Computed values

Yb₂Sn (P6₃/mmc)
functional: PBEsol, at 300 K with vibrations
volume at 300 K with vibrations by PBEsol: 27.33 Å³ per atom
measured: volume 29.41 Å³/atom (diffraction)

LuCuAs₂ (P4/nmm)
functional: PBEsol, at 300 K with vibrations
volume at 300 K with vibrations by PBEsol: 17.55 Å³ per atom